DFT results

Within DFT-PBEsol, Mg<sub>2</sub>Cu<sub>3</sub>SbO<sub>6</sub> (R-3c) (ε<sub>biax</sub> = -1.6% in the (10-10) plane) is found to have a V/N of 11.7 Å3/atom. Within DFT-r2SCAN, Sc<sub>4</sub>AgMg<sub>2</sub>In (R-3m) is found to have a V/N of 21.9 Å3/atom. Within DFT-PBEsol, Tl3WO3F3 (R3) (at 2 GPa) is found to have a V/N of 17.1 Å3/atom. In experiments on unstrained Hf5Ga3 (P63/mcm), the volume is 19.48 Å³/atom (diffraction). Within DFT-r2SCAN, Hf<sub>5</sub>Ga<sub>3</sub> (P6<sub>3</sub>/mcm) (ε<sub>biax</sub> = +1.6% in the (0001) plane) is found to have a V/N of 19.8 Å3/atom. Lu<sub>6</sub>In<sub>2</sub>N (Fm-3m) was studied in PET-OMat-S (machine-learned potential), where its V/N equals 23.5 Å3/atom. Experiment gives VIr (P4/mmm) a volume of 13.79 Å³/atom (diffraction). L10 VIr (P4/mmm) was studied in MS2, where its V/N equals 13.5 Å3/atom. ZrTe<sub>2</sub> (P6<sub>3</sub>mc) was studied in rev-vdW-DF2, where its V/N equals 30.6 Å3/atom. Sr<sub>2</sub>TiSnO<sub>6</sub> (Pmm2) was studied in LDA+U (remark: doubtful), where its V/N equals 12.5 Å3/atom. CrP<sub>2</sub> (P6<sub>3</sub>/mmc) was studied in MS2, where its V/N equals 14.3 Å3/atom. NdZnAl (P-62m) was studied in SevenNet-l3i5 (machine-learned potential), where its V/N equals 22.1 Å3/atom. K<sub>2</sub>BaIrO<sub>5</sub> (Immm) was studied in SG4, where its V/N equals 15.7 Å3/atom. Within SevenNet-0 (machine-learned potential), ScNiO3 (R-3c) is found to have a V/N of 10.1 Å3/atom. SnSTe (Pm) (ordering with Pm symmetry, 63% of pairs unlike) was studied in r2SCAN+rVV10, where its V/N equals 28.2 Å3/atom. Within EAM (force field), TaAl<sub>2</sub> (P6<sub>4</sub>22) is found to have a V/N of 17.4 Å3/atom. TiFe<sub>6</sub>Ge<sub>4</sub>Si<sub>2</sub> (P6/mmm) ([1-100] axis strained uniaxially by +3%) was studied in DFT-PBEsol (remark: doubtful), where its V/N equals 12.5 Å3/atom. When InBO3 (R-3c) is measured, the volume is 10.36 Å³/atom (296 K, diffraction). Within MACE-MPA-0 (machine-learned potential), calcite-type InBO<sub>3</sub> is found to have a V/N of 10.9 Å3/atom.